Computed values

At the HSE06 level, Cs2CdSn3Se8 in P212121 shows a lattice parameter along the a axis of 8.103 Å, a unit-cell edge length b of 13.693 Å and a cell parameter along the c axis of 18.767 Å. When Cs2CdSn3Se8 (P212121) is measured, a = 7.934, b = 12.734, c = 18.539 Å (293 K, diffraction, on the paper's own axes).

According to B3LYP, spinel Cr$_2$ZnSe$_4$ (at the r2SCAN geometry) has a theoretical bandgap of 1.47 eV. Experimentally, it has an optical gap of 1.28 eV (spinel, optical measurement).

At the PET-OMATPES (a learned potential that was trained on r2SCAN), at its own relaxed structure and not DFT's level, alpha-sodium metavanadate shows a V/N of 13.7 Å^3/atom. Experiment gives NaVO3 (Cc) a volume of 13.74 Å³/atom (diffraction).

According to r2SCAN, C40 VSi2 in P6422 has a V spin magnetic moment m$_s$ of 0.18 μ_B.

According to PBE+D3, zircon-type ScPO4 in I41/amd has a ΔE$_f$ of -2.95 eV per atom.

At the HSE06+D3 level, tetragonal scheelite BiVO4 in I41/a shows a theoretical E$_g$ (direct) of 3.41 eV.

At the PBE0 level, Pb5S2I6 in C2/m (on the r2SCAN+rVV10 structure) shows a theoretical bandgap of 3.10 eV. In experiments on Pb5S2I6 (C2/m), the optical gap is 2.0 eV (approximate value, reflection spectra).

At the r2SCANh, Reuss's bound, as under hydrostatic pressure level, gray antimony (Sb) shows a bulk elastic modulus of 29 GPa. Measurements on it find a bulk modulus of 39.8 GPa.

At the HSE06 level, rutile lead dioxide shows a ΔE$_f$ of -0.79 eV per atom. In experiments on it, the formation enthalpy is -276.65 kJ/mol, or -0.95576 eV/atom (298 K).

According to MS2, spinel cadmium chromium sulfide in No. 227 has a Cr spin magnetic moment m$_s$ of 2.70 μ_B. When CdCr2S4 (Fd-3m) is measured, the ordered moment is 3 μB (normal cubic spinel, single crystal, for Cr, 2 K, SQUID magnetometry).

At the RPBE level, V$_2$NaO$_4$ in No. 15 shows a V spin magnetic moment m$_s$ of 1.16 μ_B.

At the r2SCAN+rVV10 level, BaSO4 in Pnma shows a static dielectric constant of 9.9. When it is measured, the static permittivity is 12.6 (barite, single crystal, principal axis 2).